{"compound": "Al2Ga2PSb3", "space_group": "R3m, no. 160", "method": "MS-B86bl", "density of electronic states g(E) within roughly 0.2 eV on either side of the Fermi level [states/eV per atom]": 0.036}
{"compound": "InAu2Ta2", "space_group": "I4/mmm, no. 139", "method": "vdW-DF-cx", "density of electronic states g(E) within roughly 0.2 eV on either side of the Fermi level [states/eV per atom]": 0.848}
{"compound": "tetragonal iron hemiboride", "method": "HSE03", "density of electronic states g(E) within roughly 0.2 eV on either side of the Fermi level [states/eV per atom]": 0.333, "spin polarisation near the Fermi level [%]": -19.53, "largest atomic spin magnetic moment [μB]": 2.928, "experimental value": "ordered moment 1.9 μB (tetragonal CuAl2-type, for Fe)"}
{"compound": "WTa2CO2", "space_group": "Amm2, no. 38", "method": "LDA", "density of electronic states g(E) within roughly 0.2 eV on either side of the Fermi level [states/eV per atom]": 0.532}